NiPt [P-6m2, hexagonal]
functional: r2SCAN
formation energy: -0.04 eV atom⁻¹
lab value: NiPt (P4/mmm): formation enthalpy -19 kJ/mol (298 K, calorimetry)

In3GaSe4 [I-42m, tetragonal]
functional: PBEsol
formation energy: -0.44 eV atom⁻¹

Y3AlO6 [R3, rhombohedral]
functional: r2SCAN
formation energy: -3.62 eV atom⁻¹

B2 MgAg [Pm-3m]
functional: PW91
formation energy: -0.28 eV atom⁻¹
lab value: formation enthalpy -9.2 kcal/mol, or -0.199 eV/atom (298 K)

Sr2ZrNbO6 [P4/mmm, tetragonal]
functional: optB88-vdW
remark: doubtful: it includes the strain energy of another functional's geometry
formation energy: -3.44 eV atom⁻¹

AuBi3 [Pm-3m, cubic]
functional: LDA
formation energy: 0.17 eV atom⁻¹

Ti5Si3 [P6_3/mcm, hexagonal]
functional: LDA
remark: doubtful: it includes the strain energy of another functional's geometry
formation energy: -0.82 eV atom⁻¹
lab value: formation enthalpy -138 kcal/mol (298 K)

Ga3N2P [P3m1, trigonal]
functional: PBE
remark: doubtful: it includes the strain energy of another functional's geometry
formation energy: -0.16 eV atom⁻¹

Pb2LaTaO6 [Amm2]
functional: PBEsol
remark: doubtful: it includes the strain energy of another functional's geometry
formation energy: -2.23 eV atom⁻¹

TiAl [R-3m, rhombohedral]
functional: SCAN
formation energy: -0.22 eV atom⁻¹
lab value: TiAl (P4/mmm): formation enthalpy -80.2 kJ/mol

HfZr2V2N5 [R-3m]
functional: rSCAN
remark: doubtful: it includes the strain energy of another functional's geometry
formation energy: -1.63 eV atom⁻¹

NbZrTi2Si4 [Pm, monoclinic]
functional: MACE-MPA-0 (machine-learned potential)
formation energy: -0.75 eV atom⁻¹

HfZrO4 [R-3m, rhombohedral]
functional: r2SCAN
formation energy: -3.71 eV atom⁻¹

Sc6RhTe2 [P-62m, hexagonal]
functional: SevenNet-l3i5 (machine-learned potential)
formation energy: -0.82 eV atom⁻¹

SnGe [Imm2]
functional: PET-MAD-S 1.6 (machine-learned potential)
formation energy: 0.05 eV atom⁻¹

Ga3NSe3 [P-62m, hexagonal]
functional: PBE+D3(BJ)
formation energy: -0.18 eV atom⁻¹